optB88-vdW run on C1 F2 Sc2 [R-3m, No. 166], (0001) biaxial strain, ε = +1.5% finished: calculated bandgap energy = 1.13 eV
HISS run on tantalum diboride [P6_3/mmc, No. 194] finished: calculated bandgap energy = 0.00 eV; vs measured: TaB2 (phase not stated): band gap = 0 eV (metallic, no gap)
r²SCAN+rVV10 run on Zn3CdAs8 [P-3m1] finished: calculated bandgap energy = 0.00 eV
HSE06+D3(BJ) run on nickel(II) telluride [R-3m, No. 166], uniaxial strain ∥ [1-100]: -2% finished: calculated bandgap energy = 0.00 eV
GGA-PBEsol run on M'-yttrium tantalate, (100) biaxial strain, ε = -1% finished: calculated bandgap energy = 4.02 eV; vs measured: YTaO4 (P2/c): optical gap = 5.1 eV (at an unstated temperature, from absorption and luminescence, on a powder)
HSE06 run on germanium monoxide [P2_13, No. 198] finished: calculated bandgap energy = 3.58 eV
HSEsol run on Au2 Ga1 Y2 [Cmmm, No. 65] finished: calculated bandgap energy = 0.00 eV
HISS+SOC run on PdSe2Br2Cl4 [P-1], at 2 GPa finished: calculated bandgap energy = 2.83 eV